| Compound | Space group | measured | Theory | Atomic volume [A^3/atom] |
|---|---|---|---|---|
| Cd4TeS3 | Pmn21 | - | HSEsol | 26.7 |
| ZrIr | Cmcm | ZrIr (Pm-3m): volume = 18.26 Å³/atom (diffraction) | r2SCAN | 18.3 |